{"formula": "γ-tin nitride", "xc": "PBEsol", "modulus of rigidity (Hill average) [GPa]": 98.34, "Young's modulus E in the Hill approximation [GPa]": 248.8, "C44 [GPa]": 129.5, "estimated Vickers hardness (empirical correlation) [GPa]": 14.85, "S-wave velocity of the polycrystalline material [km/s]": 3.645, "expt.": "shear modulus = 64 GPa (γ, spinel, nanoindentation), Vickers hardness = 11 GPa (γ, spinel)"}
{"formula": "Cs3RbPt2Cl12", "sg": "P-4m2", "case": "+2.25% shear strain between [001] and [100]", "xc": "PBE", "remark": "without LO-TO splitting", "highest Γ-point phonon frequency [1/cm]": 318}
{"formula": "rock-salt barium oxide", "xc": "r2SCAN", "lattice parameter a [angstrom]": 5.584, "density ρ [g cm⁻³]": 5.850, "⟨dNN⟩ [angstrom]": 2.792, "expt.": "a = 5.536 Å (rock salt, powder, 300 K), density = 5.992 g/cm³ (cubic, single crystal, 298 K)"}
{"formula": "BaCa3O4", "sg": "C2/m", "xc": "rigid-ion Morse (force field)", "modulus of rigidity (Hill average) [GPa]": 50.15, "Young's modulus E in the Hill approximation [GPa]": 127.6, "Poisson's ratio from the Hill-averaged bulk and shear moduli": 0.272, "vL (polycrystal) [km/s]": 6.034, "S-wave velocity of the polycrystalline material [km/s]": 3.377, "Debye temperature from elastic constants [K]": 452.0}
{"formula": "Nd2V2O7", "sg": "Fd-3m", "case": "+1.5% biaxial strain in the (001) plane", "xc": "PBEsol", "density ρ [g cm⁻³]": 6.365, "⟨dNN⟩ [angstrom]": 2.013, "d_min(Nd–first shell) [angstrom]": 2.200, "maximum first-shell bond length around neodymium [angstrom]": 2.200, "ε⊥ (normal to the (001) plane) [%]": -1.347}
{"formula": "B6P (boron subphosphide)", "sg": "R-3m", "case": "at p = 4.5 GPa", "xc": "WC", "volume [Å3/atom]": 9}
{"formula": "3R-MoS2", "sg": "R3m", "case": "+1% uniaxial strain along [0001]", "xc": "PET-OMat-S+D3(BJ) (machine-learned potential)", "volume [Å3/atom]": 18, "expt.": "unstrained MoS2 (R3m): volume = 17.68 Å³/atom (diffraction)"}
{"formula": "Ge2Mg3N6Si", "sg": "P31c", "xc": "PET-OMat-S (machine-learned potential)", "formation energy from the elements [eV per atom]": -0.6}
{"formula": "Gd3Ag2Al7", "sg": "R-3m", "xc": "PBE+U", "formation energy from the elements [eV per atom]": -0.4}
{"formula": "PdAg3Cu2Sn2 intermetallic", "sg": "Pm", "xc": "LDA (VWN)", "calculated band gap [eV]": 0.0}
{"formula": "Li4NbZn3O8 (lithium niobium zinc oxide)", "sg": "R-3m", "xc": "SevenNet-l3i5 (machine-learned potential)", "compression modulus [GPa]": 93}
{"formula": "GeHfNiSi", "sg": "Pm", "case": "in the TiNiGeSi lattice", "xc": "rSCAN", "electronic density of states near the Fermi level (within about 0.2 eV) [states/eV per atom]": 0.446}
{"formula": "GeO6Si2", "sg": "C222", "case": "under uniaxial strain of +1% in the [010] direction", "xc": "PBEsol", "average electron effective mass [m0]": 0.54}
{"formula": "A15 V3As", "sg": "Pm-3n", "case": "+1.5% biaxial strain in the (110) plane", "xc": "PET-OMat-S (machine-learned potential)", "volume [Å3/atom]": 13}
{"formula": "Mg5LaY4", "sg": "P4/mmm", "xc": "PBEsol", "remark": "doubtful: it includes the strain energy of another functional's geometry", "formation energy from the elements [eV per atom]": -0.1}
{"formula": "ordered CdS0.125Te0.875", "sg": "Pmmm", "xc": "PBEsol", "formation energy from the elements [eV per atom]": -0.3}
{"formula": "IPdSb", "sg": "Pca2_1", "case": "-4.5% biaxial strain in (001), no Poisson relaxation", "xc": "rev-vdW-DF2", "calculated band gap [eV]": 0.0}
{"formula": "GaSbTe3", "sg": "R3m", "xc": "rev-vdW-DF2", "remark": "doubtful: it includes the strain energy of another functional's geometry", "formation energy from the elements [eV per atom]": -0.1}
{"formula": "ordered Zr0.5Ti0.5N", "sg": "P4/mmm", "case": "+0.5% equibiaxial strain in (110)", "xc": "SevenNet-l3i5 (machine-learned potential)", "volume [Å3/atom]": 11}
{"formula": "ordered Ta0.5Nb0.5P", "sg": "Pmm2", "xc": "LDA", "electronic density of states near the Fermi level (within about 0.2 eV) [states/eV per atom]": 0.198}
{"formula": "Ba2O3 (barium oxide)", "sg": "I4_1md", "xc": "PBE+D3", "volume [Å3/atom]": 20}
{"formula": "ordered NiGe0.5Si0.5", "sg": "Pmm2", "xc": "PBEsol", "formation energy from the elements [eV per atom]": -0.4}
{"formula": "VNbCo6 intermetallic", "sg": "P4/mmm", "xc": "PBE", "remark": "doubtful: it includes the strain energy of another functional's geometry", "formation energy from the elements [eV per atom]": -0.1}
{"formula": "ordered Zr0.75Ti0.25S2", "sg": "Pmm2", "xc": "PBE+U+D3(BJ)", "remark": "doubtful: it relaxed to a cell whose proportions differ from the given one's by over 8%", "volume [Å3/atom]": 22}
{"formula": "ZrCo6Ge6 (zirconium cobalt germanide)", "sg": "P6/mmm", "case": "-0.8% equibiaxial strain in (11-20)", "xc": "PBE+SOC", "calculated band gap [eV]": 0.0}
{"formula": "LiLaCdP2", "sg": "Pmmm", "xc": "PBE", "volume [Å3/atom]": 20}
{"formula": "Ga2Se3TeTl2", "sg": "P3m1", "case": "under uniaxial strain of -2.4% in the [11-20] direction", "xc": "PBE+D3(BJ)", "lattice parameter a [angstrom]": 4.020, "c-axis lattice parameter [angstrom]": 16.45, "density ρ [g cm⁻³]": 6.690, "⟨dNN⟩ [angstrom]": 2.636, "d_min(Tl–first shell) [angstrom]": 2.705, "maximum first-shell bond length around thallium [angstrom]": 2.866}
{"formula": "ordered HfGa0.75Al0.25", "sg": "Pmmm", "xc": "MACE-MPA-0 (machine-learned potential)", "modulus of rigidity (Hill average) [GPa]": 57.14, "Young's modulus E in the Hill approximation [GPa]": 145.9}
{"formula": "AlBN2", "sg": "R3m", "xc": "LDA", "modulus of rigidity (Hill average) [GPa]": 148.3, "Young's modulus E in the Hill approximation [GPa]": 374.8, "C11 [GPa]": 456.9, "C12 [GPa]": 179.4, "C13 [GPa]": 105.5}
{"formula": "CuAl2-type NiTa2", "xc": "PBE", "volume [Å3/atom]": 16, "expt.": "volume = 15.69 Å³/atom (diffraction)"}
{"formula": "PbSnSb2 (lead tin antimonide)", "sg": "R3m", "xc": "PBE", "remark": "without LO-TO splitting", "highest Γ-point phonon frequency [1/cm]": 115}
{"formula": "PbCdGeS4", "sg": "I-4", "xc": "PBEsol", "hole effective mass (harmonic mean over directions) [m0]": 0.910}